Calculated properties

DFT (r2SCAN) run on Mo₄C₃ [Pmn2₁, orthorhombic], spin-unpolarized finished: calculated band-gap energy = 0.0 eV
DFT (r2SCAN) run on SrZr₂VN₅ [Imm2, orthorhombic] finished: magnetic moment per atom = 0.0 μB per atom
r²SCAN+U run on Sr₂ZnCoO₄ [P6₃/mmc, hexagonal] finished: D_calc = 4.12 g/cc, decomposition energy ΔE_d (compound minus competing phases) = 233 meV/atom
DFT (r2SCAN) run on CrMn₂Pd [Pmma, orthorhombic] finished: mean atomic volume = 15 Å³/atom
DFT (r2SCAN) run on Ti₂NbV [Fm3̄m, cubic] finished: D_calc = 5.88 g/cc, decomposition energy ΔE_d (compound minus competing phases) = 85 meV/atom, E_coh = 5.06 eV per atom, N(E_F) = 1.41 per eV per atom
PBEsol+DMFT at 600 K with a fixed double counting, paramagnetic run on NiPt₂ [Immm, orthorhombic], double counting: fixed, bands: pbesol, kelvin: 600 finished: charge gap of the paramagnetic DMFT solution = 0.0 eV, m*/m_band (DMFT) = 1.40, electronic specific heat coefficient γ per formula unit from dynamical mean-field theory = 20.7 mJ/(mol K²), largest long-lived local moment of the paramagnet along a single axis from dynamical mean-field theory = 0.30 μB, largest unscreened (instantaneous) local moment along one axis within DMFT = 1.07 μB
r²SCAN+U run on ScRhTiO₆ [P312, trigonal] finished: mean atomic volume = 11 Å³/atom
r²SCAN+U+rVV10 run on tantala [I4₁/amd, tetragonal] finished: D_calc = 7.63 g/cc; vs experimental value: Ta2O5 (α, orthorhombic (low)): density 8.3 g/cm³
DFT (r2SCAN) run on Mn₆GaSiC₂ [Fm3̄m, cubic] finished: magnetic moment per atom = 0.0 μB per atom
r²SCAN+rVV10 run on Sc₇As₃S₆ [P3̄1m, trigonal] finished: formation enthalpy = -2.0 eV per atom
r²SCAN+U run on NiCrRhO4 [Imma] finished: mean atomic volume = 11 Å³/atom
hybrid DFT (HSE06) run on GaV₂O₄ [I4̄m2, tetragonal] finished: calculated band-gap energy = 0.8 eV
DFT (r2SCAN) run on In₅Si₂ [R3̄m, rhombohedral] finished: D_calc = 5.73 g/cc, E_coh = 2.98 eV per atom, N(E_F) = 0.28 per eV per atom
DFT (r2SCAN) run on Co₂RhGa₄ [I4/mmm, tetragonal] finished: modulus of rigidity = 72 GPa, Young's modulus E = 187 GPa
r²SCAN+U run on DyCrWO₆ [Pna2₁, orthorhombic] (remark: 4f moments left out) finished: maximum local magnetic moment = 2.38 μB, saturation magnetic polarisation J_s = 0.00 T, ferromagnetic stabilization energy relative to the lowest competing magnetic order = -3 meV per magnetic atom
DFT (r2SCAN) run on FeCo₄SiB₂ [I4/mcm, tetragonal] finished: maximum local magnetic moment = 2.70 μB, saturation magnetic polarisation J_s = 0.00 T, abs((N_↑ − N_↓)/(N_↑ + N_↓)) at E_F = 0.00 %, ferromagnetic stabilization energy relative to the lowest competing magnetic order = -19 meV per magnetic atom
DFT (r2SCAN) run on Cu₂TiO₄ [I4₁/amd, tetragonal] finished: D_calc = 5.00 g/cc, decomposition energy ΔE_d (compound minus competing phases) = 78 meV/atom, E_coh = 5.19 eV per atom
r²SCAN+D4 run on TeO2 [P21/m] finished: formation enthalpy = -1.0 eV per atom; vs experimental value: TeO2 (P41212): formation enthalpy -77.69 kcal/mol (298 K)
DFT (r2SCAN) run on ZrTi₂Si [Cmcm, orthorhombic] finished: maximum local magnetic moment = 0.62 μB, saturation magnetic polarisation J_s = 0.00 T, abs((N_↑ − N_↓)/(N_↑ + N_↓)) at E_F = 0.00 %, ferromagnetic stabilization energy relative to the lowest competing magnetic order = -17 meV per magnetic atom
DFT (r2SCAN) run on RuGe₂ [C2/m, monoclinic], (101̄) surface finished: electron work function = 4.6 eV
hybrid DFT (HSE06) run on cerium vanadate [P2₁/m, monoclinic] finished: calculated band-gap energy = 1.5 eV; vs experimental value: CeVO4 (I41/amd): band gap 1.8 eV (powder, diffuse reflectance)
DFT (r2SCAN) run on In₉B [P3̄1m, trigonal] finished: mean atomic volume = 25 Å³/atom
DFT (r2SCAN) run on Ba3IrO5 [P4bm] finished: D_calc = 6.91 g/cc, E_coh = 5.30 eV per atom
DFT (r2SCAN) run on Ni₈ZnSi₂ [Immm, orthorhombic] finished: formation enthalpy = -0.3 eV per atom
r²SCAN+rVV10 run on BiSnF₅ [Pmn2₁, orthorhombic] finished: formation enthalpy = -2.6 eV per atom
DFT (r2SCAN) run on BaIn₂Ge₆As₂ [P3̄m1, trigonal], (101̄1) surface finished: electron work function = 4.3 eV
DFT (r2SCAN) run on TlPr₂MnTe₅ [Pmmn, orthorhombic] finished: formation enthalpy = -1.2 eV per atom
DFT (r2SCAN) run on Mn₂Be [I4/mcm, tetragonal] finished: D_calc = 5.63 g/cc, decomposition energy ΔE_d (compound minus competing phases) = 63 meV/atom, E_coh = 3.48 eV per atom, N(E_F) = 0.34 per eV per atom
DFT (r2SCAN) run on TiBN2 [Amm2] finished: formation enthalpy = -1.6 eV per atom
DFT (r2SCAN) run on ordered Ba₀.₆Ca₀.₄O [P4, tetragonal] finished: magnetic moment per atom = 0.0 μB per atom
DFT (r2SCAN) run on Mg₆Pb₂Si [Immm, orthorhombic] finished: D_calc = 4.40 g/cc, decomposition energy ΔE_d (compound minus competing phases) = 13 meV/atom, E_coh = 2.46 eV per atom
DFT (r2SCAN) run on ZrTi₂Mo₁₈Se₂₄ [P1̄, triclinic] finished: formation enthalpy = -0.7 eV per atom